DFT results

As measured, the (110) surface of Ta (Im-3m) has a work function of 4.8 eV (bcc, (110) face).
Task: estimate the optB88-vdW result for the (110) surface of Ta in Im-3m (13.9 Å film).
Answer: work function Φ 5.08 eV